DFT results

* Zn15Ge16SbP32 in I-4: r2SCAN volume per atom 20.2 Å³/atom
* FeAlB in Cmcm, no. 63: r2SCAN volume per atom 10.1 Å³/atom
* Ni$_2$Ir in Cmcm, no. 63: r2SCAN volume per atom 11.9 Å³/atom
* NpAl$_2$Ge in P4/mmm, no. 123: r2SCAN volume per atom 19.2 Å³/atom
* LiV$_{54}$ in P4/mmm, no. 123, no spin: r2SCAN volume per atom 13.3 Å³/atom
* RbGdMo$_2$O$_8$ in Pbcn, no. 60: r2SCAN volume per atom 16.6 Å³/atom
* Ca$_2$Ir in I4/mcm, no. 140: r2SCAN volume per atom 25.1 Å³/atom
* HgSnBi2 in I-42d: r2SCAN+rVV10 volume per atom 37.9 Å³/atom
* Sc$_2$SnP in R$\bar{3}$m, no. 166: r2SCAN volume per atom 21.7 Å³/atom
* Ti$_3$ZnO in Cmcm, no. 63: r2SCAN+rVV10 volume per atom 13.3 Å³/atom
* paralstonite BaCa(CO$_3$)$_2$: HSE06 volume per atom 13.5 Å³/atom; vs experimental value: volume = 13.41 Å³/atom (diffraction)
* LiHf$_3$S$_6$ in P$\bar{3}$1m, no. 162: rev-vdW-DF2 volume per atom 20.5 Å³/atom
* Rb2SiAs2 in Ibam: r2SCAN volume per atom 32.5 Å³/atom
* MoNiP in Pnma, no. 62: r2SCAN volume per atom 12.2 Å³/atom; vs experimental value: MoNiP (P-62m): volume = 12.24 Å³/atom (diffraction)
* Ba8In8O19 in Cm: r2SCAN volume per atom 17.4 Å³/atom
* Ni$_3$Mo$_2$O$_8$(TeO$_3$) in C2/m, no. 12: r2SCAN+U volume per atom 12.1 Å³/atom; vs experimental value: volume = 12.08 Å³/atom (293 K, diffraction)
* Ti$_5$TaC$_6$ in C2/m, no. 12: r2SCAN volume per atom 10.3 Å³/atom
* Sc$_3$Os$_2$Tl in P4/mmm, no. 123: r2SCAN volume per atom 18.6 Å³/atom
* MnGa$_7$Al$_{24}$N$_{32}$ in Cm, no. 8: r2SCANh volume per atom 10.6 Å³/atom
* monoclinic sodium bromite in P2$_1$/c: r2SCAN volume per atom 16.8 Å³/atom
* AlSb in F$\bar{4}$3m, no. 216: r2SCAN volume per atom 29.5 Å³/atom; vs experimental value: volume = 28.86 Å³/atom (diffraction)
* MgGa$_2$SnAs$_4$ in I$\bar{4}$2m, no. 121: r2SCAN volume per atom 25.1 Å³/atom
* γ-CuBr in F-43m: HSE06+D3 volume per atom 22.2 Å³/atom; vs experimental value: volume = 23.03 Å³/atom (diffraction)
* TaGe$_2$ in P6$_2$22, no. 180, no spin: r2SCAN volume per atom 16.0 Å³/atom; vs experimental value: TaGe2 (P6222): volume = 15.79 Å³/atom (diffraction)
* BIBO (BiB$_3$O$_6$): r2SCAN volume per atom 11.4 Å³/atom; vs experimental value: volume = 11.13 Å³/atom (diffraction)
* Ti$_8$Si in C2/m, no. 12, no spin: r2SCAN volume per atom 16.1 Å³/atom
* Sc3Ir2In3 in P-62m: r2SCAN+rVV10 volume per atom 19.5 Å³/atom
* Zr$_4$NbC$_4$ in I4/m, no. 87: r2SCAN volume per atom 14.1 Å³/atom
* K$_2$Ag$_2$GeS$_4$ in Fddd, no. 70: r2SCAN+rVV10 volume per atom 24.2 Å³/atom; vs experimental value: K2Ag2GeS4 (C2/c): volume = 24.66 Å³/atom (diffraction)
* Mg$_2$TaIr$_3$ in Cmmm, no. 65: r2SCAN volume per atom 15.2 Å³/atom
* Th in Fm$\bar{3}$m, no. 225, no spin: r2SCAN volume per atom 32.0 Å³/atom; vs experimental value: Th (Fm-3m): volume = 32.86 Å³/atom (diffraction)
* Na$_2$CdGe$_2$Se$_6$ in Cc, no. 9: r2SCAN+rVV10 volume per atom 27.1 Å³/atom; vs experimental value: volume = 27.11 Å³/atom (296 K, diffraction)